Relaxed structures from a DFT study of Ba on Ta's site in Ta3N5 (Cmcm)

They can include metastable forms and reference structures, such as a clean host or a free molecule. Learned potentials proposed many of the starting structures, and made any amorphous part.

A periodic cell (BaN50Ta29, charge +2, atomic moments summing to 0.7 μB), relaxed in r2SCAN with forces of up to 1.03 eV/Å left:
80
Lattice="0 -10.2616 0 0 0 10.2984 -9.6807 -5.1308 0" pbc="T T T"
Ta -7.743 -11.623 0.615
Ta -3.869 -11.619 0.593
Ta -9.625 -6.467 0.591
Ta -5.753 -6.454 0.596
N -9.661 -12.243 0.736
N -5.811 -12.211 0.733
N -7.69 -7.069 0.723
Ta -1.911 -6.546 0.663
N -1.908 -1.976 0.71
N -3.849 -7.113 0.754
N -9.644 -14.915 1.163
N -7.678 -9.756 1.215
N -3.895 -9.766 1.206
N -2.047 -4.684 1.23
N -5.814 -4.634 1.198
N -9.658 -7.615 2.43
Ta -7.624 -8.259 2.543
Ta -5.836 -3.094 2.526
Ta -2.034 -3.126 2.481
N -3.876 -2.414 2.494
N -7.761 -12.717 2.567
Ta -3.827 -8.271 2.605
N -1.915 -7.587 2.551
N -5.743 -7.541 2.585
Ta -9.673 -13.483 2.721
N -0.051 -9.903 3.903
N -3.712 -9.756 3.948
N -7.685 -9.701 3.932
N -5.646 -4.612 3.89
N -1.845 -4.594 3.878
Ta -0.035 -1.51 4.11
N -5.786 -12.188 4.26
N -7.719 -6.976 4.33
N -0.009 -7.047 4.325
N -1.969 -2.015 4.314
Ta -1.863 -6.39 4.393
Ta -7.797 -11.623 4.54
Ta -3.902 -11.602 4.492
N -3.79 -7.143 4.478
Ta -5.747 -6.436 4.501
Ta -7.811 -8.792 5.718
Ta -5.682 -3.645 5.703
Ta -4.06 -8.901 5.809
Ta -1.889 -3.701 5.765
N -7.492 -13.131 5.894
N -5.883 -8.256 5.912
N -3.781 -3.096 5.877
N -0.021 -2.81 5.896
N -4.312 -10.767 6.304
N -1.864 -5.675 6.272
N -5.926 -5.529 6.333
N -7.968 -10.597 6.373
Ba -8.718 -4.822 6.437
N -1.919 -9.468 6.463
N -1.65 -10.575 6.78
N -3.778 -7.772 7.564
Ta -3.88 -12.227 7.708
Ta -7.739 -12.127 7.678
N -7.75 -7.694 7.741
Ta -5.767 -7.082 7.723
N -5.74 -12.925 7.758
N -9.638 -12.797 7.796
Ta -1.821 -6.989 7.8
N -1.963 -2.914 7.759
Ta -0.064 -2.168 7.945
N -3.76 -10.717 9.04
N -9.667 -5.61 8.97
N -5.741 -5.577 9.043
N -7.637 -10.683 9.091
N -1.876 -5.608 9.097
N -7.727 -13.39 9.489
N -5.735 -8.26 9.456
N -1.922 -8.276 9.532
N -9.662 -8.358 9.558
Ta -5.814 -3.711 9.643
N -3.877 -3.124 9.566
Ta -9.658 -13.927 9.706
Ta -7.641 -8.856 9.676
Ta -3.82 -8.877 9.689
Ta -2.015 -3.751 9.711

A periodic cell (BaN50Ta29, charge -1), relaxed in r2SCAN with forces of up to 0.26 eV/Å left:
80
Lattice="0 -10.2616 0 0 0 10.2984 -9.6807 -5.1308 0" pbc="T T T"
N -9.45 -5.083 0.276
Ta -3.875 -11.585 0.647
N -0.049 -7.16 0.642
Ta -5.821 -6.456 0.606
N -3.926 -7.075 0.711
Ta -9.629 -6.954 0.658
Ta -1.944 -6.464 0.698
N -5.787 -12.205 0.77
Ta -7.782 -11.69 0.77
N -7.674 -7.203 0.798
N -1.949 -1.894 0.825
N -5.846 -4.615 1.246
N -1.931 -4.593 1.233
N -7.785 -9.808 1.263
N -3.803 -9.711 1.265
Ba -1.014 -9.417 2.308
Ta -5.823 -13.32 2.609
N -7.648 -12.553 2.601
Ta -3.993 -8.102 2.618
N -9.658 -7.582 2.609
N -5.853 -7.477 2.626
N -2.195 -7.196 2.594
Ta -1.984 -3.098 2.645
N -3.865 -2.389 2.615
Ta -7.722 -8.286 2.655
N -3.799 -9.714 3.913
N -7.754 -9.79 3.962
N -5.795 -4.62 3.951
N -1.907 -4.583 3.973
N -9.271 -15.027 4.157
N -5.776 -12.203 4.438
N -1.893 -1.857 4.385
Ta -7.799 -11.684 4.467
N -7.727 -7.165 4.463
N -3.928 -7.079 4.489
N -0.029 -7.061 4.529
Ta -1.89 -6.491 4.493
Ta -3.864 -11.573 4.561
Ta -5.823 -6.453 4.594
Ta -9.619 -6.533 4.747
Ta -9.612 -13.969 5.726
Ta -7.72 -8.907 5.824
Ta -3.872 -8.833 5.782
Ta -5.767 -3.713 5.776
Ta -1.937 -3.745 5.822
N -7.691 -13.405 5.936
N -1.931 -8.269 5.913
N -3.829 -3.1 5.918
N -9.668 -8.289 6.037
N -5.816 -8.286 5.974
N -7.67 -10.741 6.381
N -3.874 -10.696 6.389
N -5.814 -5.569 6.412
N -2.022 -5.564 6.404
N -0.11 -0.442 6.545
N -5.745 -12.938 7.727
N -9.654 -12.801 7.676
Ta -7.635 -12.205 7.704
Ta -3.833 -12.21 7.748
N -3.887 -7.793 7.723
Ta -5.827 -7.113 7.746
Ta -1.988 -7.093 7.684
N -7.733 -7.817 7.776
Ta -9.658 -7.074 7.796
N -1.941 -2.664 7.778
N -7.621 -10.754 9.096
N -3.875 -10.705 9.107
N -5.825 -5.575 9.089
N -2.053 -5.584 9.066
N -9.585 -5.558 9.183
Ta -9.655 -13.704 9.493
N -7.688 -13.355 9.517
N -5.794 -8.285 9.527
N -1.964 -8.255 9.509
N -9.675 -8.392 9.561
N -3.877 -3.114 9.577
Ta -7.668 -8.965 9.684
Ta -3.87 -8.84 9.696
Ta -2.009 -3.79 9.656
Ta -5.808 -3.713 9.714

A periodic cell (BaN50Ta29, charge -1), relaxed in r2SCAN with forces of up to 0.25 eV/Å left:
80
Lattice="0 -10.2616 0 0 0 10.2984 -9.6807 -5.1308 0" pbc="T T T"
N -9.459 -5.083 0.273
Ta -3.88 -11.602 0.617
N -0.035 -7.149 0.628
Ta -9.617 -6.976 0.615
Ta -5.817 -6.459 0.588
N -5.782 -12.221 0.747
N -3.925 -7.083 0.706
Ta -1.937 -6.487 0.696
Ta -7.769 -11.693 0.76
N -7.67 -7.208 0.774
N -1.944 -1.89 0.812
N -7.768 -9.809 1.245
N -3.838 -9.726 1.244
N -5.84 -4.621 1.229
N -1.934 -4.605 1.213
Ba -1.166 -9.566 2.3
Ta -5.816 -13.326 2.594
N -7.632 -12.54 2.589
Ta -7.727 -8.287 2.639
Ta -3.998 -8.102 2.605
N -9.654 -7.593 2.579
N -5.857 -7.47 2.609
N -2.173 -7.237 2.581
Ta -1.975 -3.112 2.625
N -3.859 -2.402 2.595
N -7.741 -9.786 3.948
N -3.799 -9.722 3.894
N -5.789 -4.623 3.934
N -1.903 -4.592 3.958
N -9.304 -15.018 4.117
N -5.763 -12.21 4.426
N -7.724 -7.16 4.446
N -1.882 -1.851 4.351
Ta -7.783 -11.682 4.45
Ta -3.857 -11.582 4.546
N -3.926 -7.083 4.466
N -0.013 -7.033 4.538
Ta -1.879 -6.505 4.474
Ta -5.822 -6.453 4.578
Ta -9.609 -6.529 4.733
Ta -9.609 -13.961 5.689
Ta -7.717 -8.911 5.811
Ta -3.869 -8.837 5.765
Ta -1.928 -3.76 5.808
Ta -5.761 -3.716 5.762
N -7.686 -13.409 5.912
N -1.926 -8.273 5.886
N -3.818 -3.107 5.899
N -9.665 -8.293 6.021
N -5.811 -8.288 5.954
N -7.659 -10.743 6.371
N -3.866 -10.701 6.371
N -5.805 -5.571 6.397
N -2.015 -5.575 6.391
N -0.08 -0.441 6.524
N -5.74 -12.949 7.709
N -9.652 -12.824 7.672
Ta -7.635 -12.221 7.686
Ta -3.824 -12.22 7.727
N -3.88 -7.809 7.705
Ta -5.82 -7.118 7.727
Ta -1.979 -7.108 7.671
N -7.726 -7.819 7.758
Ta -9.653 -7.073 7.778
N -1.933 -2.666 7.762
N -7.609 -10.768 9.078
N -3.864 -10.715 9.083
N -5.817 -5.582 9.07
N -2.049 -5.603 9.051
N -9.582 -5.595 9.187
Ta -9.649 -13.698 9.514
N -7.683 -13.364 9.502
N -9.668 -8.422 9.535
N -5.79 -8.289 9.509
N -1.963 -8.264 9.511
Ta -2.001 -3.812 9.636
N -3.869 -3.124 9.556
Ta -7.66 -8.982 9.662
Ta -3.874 -8.853 9.68
Ta -5.802 -3.722 9.695

A periodic cell (BaN100Ta59, charge -3), relaxed in r2SCAN with forces of up to 0.10 eV/Å left:
160
Lattice="5.8084 -5.1308 10.2984 5.8084 -5.1308 -10.2984 13.553 5.1308 0" pbc="T T T"
Ta 15.469 -1.332 -9.687
N 13.544 -1.947 -9.533
N 6.236 -4.761 -9.291
Ta 9.652 -3.058 -7.724
Ta 13.554 -3.076 -7.724
N 11.615 -2.389 -7.724
N 15.498 -2.41 -7.724
Ba 17.948 0.617 -7.723
N 9.658 -4.637 -6.376
N 13.544 -4.624 -6.386
N 15.453 0.529 -6.399
N 6.237 -4.761 -6.156
N 9.687 -1.982 -5.865
N 21.348 -2.049 -5.871
N 13.544 -1.947 -5.915
N 17.454 -1.844 -5.949
Ta 7.658 -1.414 -5.865
Ta 9.692 -6.476 -5.755
N 5.769 -1.923 -5.764
Ta 11.584 -1.368 -5.768
Ta 15.469 -1.331 -5.76
Ta 19.455 -1.418 -5.613
Ta 5.869 -3.762 -4.557
Ta 17.417 -3.756 -4.522
Ta 9.683 -3.747 -4.538
Ta 13.552 -3.739 -4.544
Ta 15.468 1.413 -4.54
N 3.865 -3.182 -4.44
N 11.623 -3.156 -4.383
N 7.77 -3.129 -4.36
N 15.494 -3.13 -4.424
N 13.503 1.968 -4.39
N 19.369 -3.197 -4.344
N 9.695 -5.611 -3.92
N 13.568 -5.584 -3.936
N 7.767 -0.472 -3.908
N 11.606 -0.478 -3.921
N 15.445 -0.462 -3.932
N 19.259 -0.496 -3.807
N 11.623 -7.783 -2.589
Ta 13.56 -7.115 -2.562
N 5.814 -2.652 -2.56
N 9.687 -2.683 -2.574
N 13.548 -2.691 -2.592
N 17.392 -2.707 -2.577
N 21.295 -2.702 -2.554
Ta 3.879 -2.003 -2.618
Ta 7.752 -1.985 -2.586
Ta 11.612 -2.014 -2.578
Ta 15.471 -2.009 -2.586
Ta 19.335 -2.029 -2.554
N 11.583 2.424 -2.571
N 15.486 2.429 -2.595
Ta 13.526 3.102 -2.594
Ta 9.687 -7.134 -2.53
N 9.6 -5.594 -1.241
N 13.575 -5.603 -1.241
N 17.415 -5.609 -1.228
N 21.254 -5.593 -1.217
N 3.886 -0.481 -1.229
N 7.761 -0.454 -1.213
N 11.602 -0.456 -1.233
N 15.497 -0.494 -1.236
N 19.35 -0.459 -1.217
N 13.578 -8.26 -0.789
N 3.883 -3.17 -0.793
N 15.456 -3.165 -0.773
N 19.311 -3.164 -0.758
N 11.609 -3.135 -0.76
N 13.56 1.934 -0.804
N 9.673 -8.312 -0.709
N 7.75 -3.136 -0.75
N 9.685 2.001 -0.724
Ta 11.678 -8.892 -0.592
Ta 9.669 -3.772 -0.624
Ta 13.535 -3.798 -0.617
Ta 17.391 -3.761 -0.615
Ta 5.817 -3.734 -0.631
Ta 21.275 -3.718 -0.61
Ta 7.742 1.391 -0.606
Ta 11.608 1.375 -0.627
Ta 15.527 1.363 -0.641
Ta 13.648 3.714 0.465
N 11.578 -7.052 0.615
Ta 17.393 -6.499 0.62
Ta 11.606 -1.351 0.617
Ta 15.452 -1.37 0.602
Ta 3.885 -1.345 0.606
Ta 7.75 -1.345 0.619
Ta 19.305 -1.329 0.59
N 15.495 -7.113 0.715
Ta 9.715 -6.507 0.687
Ta 13.467 -6.545 0.717
N 17.372 -1.979 0.75
N 21.199 -1.957 0.698
N 15.54 3.083 0.722
N 13.528 -1.952 0.765
N 5.809 -1.944 0.754
N 9.677 -1.927 0.763
N 11.646 3.287 0.799
N 5.774 -4.615 1.227
N 9.71 -4.606 1.218
N 13.486 -4.636 1.224
N 17.381 -4.643 1.23
N 21.262 -4.602 1.25
N 3.85 0.494 1.227
N 7.734 0.507 1.237
N 11.62 0.525 1.217
N 15.481 0.47 1.219
N 13.673 -7.348 2.575
N 9.385 -7.223 2.575
Ta 5.787 -3.092 2.574
Ta 9.669 -3.099 2.574
Ta 13.505 -3.12 2.575
Ta 17.34 -3.107 2.575
Ta 21.102 -2.949 2.574
N 3.871 -2.411 2.575
N 7.74 -2.414 2.575
N 11.598 -2.38 2.575
N 15.442 -2.439 2.575
N 19.242 -2.323 2.575
Ta 15.486 2.003 2.575
Ta 11.652 2.053 2.574
N 13.589 2.703 2.574
N 5.775 -4.616 3.923
N 9.711 -4.606 3.932
N 13.486 -4.636 3.926
N 17.382 -4.643 3.919
N 11.62 0.525 3.933
N 15.482 0.47 3.931
N 13.528 -1.952 4.384
N 17.372 -1.979 4.4
N 5.808 -1.944 4.396
N 9.677 -1.927 4.387
Ta 9.715 -6.507 4.462
N 21.199 -1.958 4.452
Ta 11.605 -1.351 4.533
Ta 15.451 -1.37 4.548
Ta 7.749 -1.345 4.531
Ta 19.305 -1.329 4.56
Ta 9.67 -3.772 5.773
Ta 13.536 -3.798 5.766
Ta 17.392 -3.761 5.764
Ta 5.818 -3.734 5.78
Ta 15.528 1.363 5.79
N 3.883 -3.17 5.942
N 15.456 -3.165 5.923
N 7.75 -3.136 5.9
N 11.609 -3.135 5.91
N 9.599 -5.595 6.39
N 11.602 -0.456 6.382
N 15.496 -0.494 6.386
N 19.349 -0.458 6.367
N 9.687 -2.683 7.723
N 13.548 -2.691 7.741
Ta 11.612 -2.014 7.727
Ta 15.47 -2.01 7.736
N 19.26 -0.495 8.957
N 11.622 -3.157 9.533
Ta 9.682 -3.747 9.687

A periodic cell (BaN100Ta59, charge -1), relaxed in r2SCAN with forces of up to 0.14 eV/Å left:
160
Lattice="5.8084 -5.1308 10.2984 5.8084 -5.1308 -10.2984 13.553 5.1308 0" pbc="T T T"
N 6.013 -5.115 -10.084
Ta 15.465 -1.355 -9.678
N 13.549 -1.969 -9.528
Ba 18.221 0.692 -8.021
Ta 9.661 -3.081 -7.724
Ta 13.538 -3.107 -7.723
N 15.481 -2.453 -7.713
N 11.615 -2.409 -7.722
N 9.675 -4.657 -6.39
N 13.537 -4.646 -6.392
N 15.559 0.518 -6.402
N 6.199 -4.789 -6.198
N 17.46 -1.901 -5.969
N 21.34 -2.065 -5.889
N 9.694 -1.997 -5.873
N 13.561 -1.953 -5.919
Ta 7.669 -1.433 -5.856
Ta 9.693 -6.492 -5.774
N 5.778 -1.958 -5.775
Ta 11.604 -1.378 -5.763
Ta 15.497 -1.333 -5.772
Ta 19.429 -1.437 -5.618
Ta 5.867 -3.772 -4.59
Ta 9.685 -3.744 -4.557
Ta 13.568 -3.74 -4.559
Ta 17.423 -3.789 -4.518
Ta 15.497 1.396 -4.508
N 3.877 -3.185 -4.401
N 7.768 -3.153 -4.373
N 11.632 -3.177 -4.395
N 19.367 -3.219 -4.359
N 15.508 -3.149 -4.433
N 13.535 1.977 -4.313
N 13.619 -5.587 -3.951
N 9.656 -5.611 -3.942
N 7.773 -0.499 -3.909
N 11.628 -0.503 -3.912
N 15.45 -0.487 -3.938
N 19.245 -0.516 -3.833
N 11.621 -7.7 -2.641
Ta 9.606 -7.098 -2.591
Ta 13.643 -7.087 -2.597
N 5.831 -2.69 -2.555
N 9.692 -2.723 -2.58
N 13.559 -2.719 -2.596
N 17.397 -2.749 -2.58
N 21.268 -2.705 -2.581
Ta 11.621 -2.056 -2.585
Ta 3.899 -2.013 -2.606
Ta 7.756 -2.013 -2.588
Ta 15.478 -2.044 -2.595
Ta 19.317 -2.037 -2.562
N 15.512 2.407 -2.562
Ta 13.566 3.172 -2.558
N 11.605 2.433 -2.537
N 9.574 -5.602 -1.24
N 13.604 -5.607 -1.244
N 17.435 -5.63 -1.221
N 21.243 -5.618 -1.206
N 3.903 -0.499 -1.218
N 7.761 -0.485 -1.214
N 11.576 -0.511 -1.24
N 15.537 -0.536 -1.243
N 19.361 -0.487 -1.211
Ta 11.638 -8.572 -0.795
N 9.629 -8.306 -0.783
N 13.606 -8.237 -0.814
N 3.917 -3.192 -0.779
N 11.621 -3.167 -0.761
N 15.472 -3.187 -0.769
N 19.319 -3.176 -0.757
N 13.57 1.826 -0.782
N 7.763 -3.152 -0.742
Ta 11.555 1.305 -0.658
Ta 15.602 1.298 -0.659
N 9.671 1.964 -0.729
Ta 5.846 -3.764 -0.632
Ta 9.681 -3.777 -0.632
Ta 13.55 -3.813 -0.614
Ta 17.401 -3.784 -0.608
Ta 21.258 -3.743 -0.616
Ta 7.735 1.356 -0.608
N 11.569 -7.169 0.616
Ta 17.41 -6.513 0.625
Ta 3.906 -1.366 0.606
Ta 7.763 -1.371 0.621
Ta 11.616 -1.395 0.631
Ta 15.474 -1.411 0.618
Ta 19.314 -1.356 0.604
Ta 13.613 3.257 0.611
N 15.499 -7.122 0.717
Ta 13.517 -6.562 0.735
Ta 9.649 -6.498 0.682
N 21.219 -1.976 0.703
N 5.824 -1.972 0.773
N 9.687 -1.967 0.773
N 13.545 -1.976 0.777
N 17.396 -2.012 0.763
N 15.583 3.036 0.758
N 11.6 3.198 0.801
N 13.489 -4.666 1.229
N 17.4 -4.666 1.242
N 5.797 -4.645 1.236
N 9.724 -4.638 1.221
N 15.547 0.429 1.215
N 3.834 0.477 1.222
N 7.735 0.481 1.233
N 11.587 0.477 1.206
N 21.334 -4.621 1.252
N 13.658 -7.393 2.566
N 9.42 -7.267 2.571
Ta 5.822 -3.129 2.574
Ta 9.684 -3.122 2.588
Ta 13.531 -3.141 2.588
Ta 17.378 -3.132 2.591
Ta 21.15 -2.994 2.603
N 3.903 -2.452 2.6
N 15.473 -2.466 2.586
N 7.754 -2.44 2.584
N 11.616 -2.418 2.58
N 19.278 -2.348 2.599
Ta 15.564 1.936 2.609
Ta 11.574 1.98 2.603
N 13.591 2.596 2.557
N 5.807 -4.651 3.946
N 13.509 -4.658 3.932
N 17.427 -4.653 3.943
N 9.714 -4.639 3.93
N 15.531 0.427 3.937
N 11.598 0.476 3.934
N 5.819 -1.967 4.408
N 9.689 -1.954 4.385
N 13.55 -1.977 4.39
N 17.405 -2.006 4.425
Ta 9.724 -6.536 4.476
N 21.221 -1.988 4.47
Ta 7.763 -1.364 4.523
Ta 11.621 -1.398 4.544
Ta 15.477 -1.416 4.566
Ta 19.326 -1.366 4.591
Ta 5.822 -3.725 5.748
Ta 9.684 -3.796 5.767
Ta 13.555 -3.82 5.775
Ta 17.424 -3.778 5.801
Ta 15.522 1.34 5.784
N 3.879 -3.183 5.935
N 7.757 -3.158 5.902
N 11.626 -3.164 5.907
N 15.485 -3.19 5.938
N 9.621 -5.611 6.394
N 11.626 -0.488 6.384
N 15.496 -0.512 6.392
N 19.339 -0.45 6.422
N 9.717 -2.693 7.708
N 13.56 -2.722 7.742
Ta 11.644 -2.031 7.73
Ta 15.485 -2.022 7.743
N 19.443 -0.505 9.138
N 11.623 -3.175 9.538
Ta 9.69 -3.761 9.683

A periodic cell (BaN100Ta59, charge +1), relaxed in r2SCAN with forces of up to 0.68 eV/Å left:
160
Lattice="5.8084 -5.1308 10.2984 5.8084 -5.1308 -10.2984 13.553 5.1308 0" pbc="T T T"
N 5.779 -5.056 -10.047
Ta 15.476 -1.338 -9.707
N 13.554 -1.94 -9.556
Ba 5.806 -3.84 -7.764
Ta 13.51 -3.094 -7.745
Ta 9.678 -3.034 -7.732
N 11.608 -2.364 -7.739
N 15.438 -2.446 -7.749
N 9.622 -4.616 -6.417
N 13.526 -4.628 -6.413
N 15.529 0.518 -6.394
N 17.362 -2.032 -5.97
N 21.363 -2.028 -5.97
N 9.683 -1.968 -5.869
N 13.546 -1.944 -5.928
Ta 19.36 -1.77 -5.891
Ta 9.705 -6.453 -5.809
Ta 7.685 -1.395 -5.819
Ta 11.605 -1.34 -5.774
Ta 15.466 -1.328 -5.786
N 5.802 -2.078 -5.682
N 5.79 -5.085 -5.538
Ta 17.352 -3.783 -4.552
Ta 9.664 -3.709 -4.553
Ta 13.534 -3.732 -4.58
Ta 15.497 1.398 -4.519
N 11.621 -3.15 -4.406
N 15.475 -3.163 -4.421
N 19.355 -3.109 -4.395
N 3.843 -3.141 -4.306
N 7.759 -3.148 -4.313
N 13.554 2.022 -4.336
Ta 5.799 -3.688 -4.246
N 9.673 -5.59 -3.99
N 13.616 -5.578 -3.981
N 15.467 -0.485 -3.951
N 7.823 -0.461 -3.924
N 11.635 -0.468 -3.934
N 19.247 -0.196 -2.812
N 11.63 -7.663 -2.706
Ta 9.61 -7.07 -2.629
Ta 13.661 -7.066 -2.64
N 17.4 -2.774 -2.602
N 9.717 -2.692 -2.584
N 13.568 -2.698 -2.601
N 21.285 -2.718 -2.635
Ta 11.636 -2.024 -2.598
Ta 15.481 -2.031 -2.602
Ta 3.83 -1.925 -2.572
Ta 7.807 -1.946 -2.57
N 11.611 2.44 -2.565
Ta 13.543 3.204 -2.587
N 5.82 -2.482 -2.471
Ta 19.331 -2.123 -2.537
N 15.467 2.46 -2.547
N 9.58 -5.581 -1.273
N 13.648 -5.583 -1.271
N 11.614 -0.503 -1.252
N 15.532 -0.504 -1.263
N 19.444 -0.369 -1.327
N 17.438 -5.601 -1.245
N 21.283 -5.601 -1.236
N 3.869 -0.443 -1.202
N 7.825 -0.44 -1.214
Ta 11.637 -8.569 -0.888
N 9.648 -8.244 -0.864
N 13.604 -8.238 -0.856
N 3.889 -3.152 -0.775
N 11.635 -3.167 -0.779
N 15.494 -3.152 -0.772
N 7.785 -3.103 -0.756
N 19.359 -3.148 -0.758
N 13.552 1.887 -0.786
N 9.668 1.982 -0.776
Ta 11.549 1.328 -0.672
Ta 15.57 1.329 -0.687
Ta 9.693 -3.768 -0.649
Ta 13.564 -3.78 -0.645
Ta 17.409 -3.765 -0.619
Ta 21.324 -3.737 -0.623
Ta 5.838 -3.605 -0.577
Ta 7.74 1.397 -0.622
N 11.619 -7.122 0.529
Ta 17.429 -6.477 0.595
Ta 11.639 -1.401 0.597
Ta 15.503 -1.395 0.599
Ta 19.378 -1.357 0.604
Ta 3.88 -1.311 0.612
Ta 7.803 -1.342 0.611
Ta 13.556 3.324 0.6
N 15.51 -7.095 0.697
Ta 9.692 -6.497 0.65
Ta 13.548 -6.501 0.658
N 17.44 -1.967 0.731
N 21.289 -1.971 0.683
N 5.832 -1.948 0.739
N 9.706 -1.961 0.766
N 13.573 -1.955 0.761
N 11.565 3.101 0.761
N 15.547 3.123 0.764
N 5.853 -4.631 1.184
N 9.742 -4.64 1.199
N 13.53 -4.638 1.202
N 17.437 -4.632 1.222
N 21.377 -4.62 1.219
N 3.818 0.523 1.229
N 7.716 0.508 1.217
N 11.551 0.451 1.19
N 15.559 0.46 1.183
N 3.937 -2.455 2.545
N 19.372 -2.302 2.513
Ta 11.472 1.948 2.539
Ta 15.64 1.945 2.541
N 13.558 2.614 2.521
N 9.562 -7.35 2.556
N 13.66 -7.345 2.556
Ta 5.865 -3.126 2.563
Ta 9.717 -3.128 2.562
Ta 13.56 -3.123 2.564
Ta 17.44 -3.09 2.561
Ta 21.3 -3.04 2.564
N 7.776 -2.429 2.556
N 11.641 -2.441 2.561
N 15.517 -2.444 2.557
N 9.77 -4.659 3.909
N 13.495 -4.651 3.913
N 5.854 -4.636 3.909
N 17.453 -4.621 3.914
N 11.584 0.452 3.904
N 15.543 0.454 3.904
N 9.704 -1.961 4.355
N 13.58 -1.959 4.358
N 17.457 -1.965 4.376
N 21.282 -1.987 4.43
N 5.83 -1.944 4.362
Ta 9.733 -6.536 4.481
Ta 11.641 -1.397 4.514
Ta 15.508 -1.393 4.52
Ta 7.781 -1.349 4.487
Ta 19.383 -1.355 4.55
Ta 9.707 -3.774 5.736
Ta 5.851 -3.706 5.715
Ta 13.576 -3.781 5.752
Ta 17.441 -3.747 5.77
Ta 15.577 1.358 5.751
N 3.897 -3.171 5.881
N 11.644 -3.163 5.887
N 7.778 -3.135 5.867
N 15.511 -3.149 5.893
N 9.602 -5.583 6.372
N 11.641 -0.484 6.355
N 15.508 -0.477 6.358
N 19.373 -0.423 6.393
N 9.728 -2.674 7.683
N 13.574 -2.689 7.705
Ta 11.657 -2.008 7.698
Ta 15.496 -1.997 7.711
N 19.348 -0.429 9.138
N 11.631 -3.142 9.512
Ta 9.696 -3.702 9.667
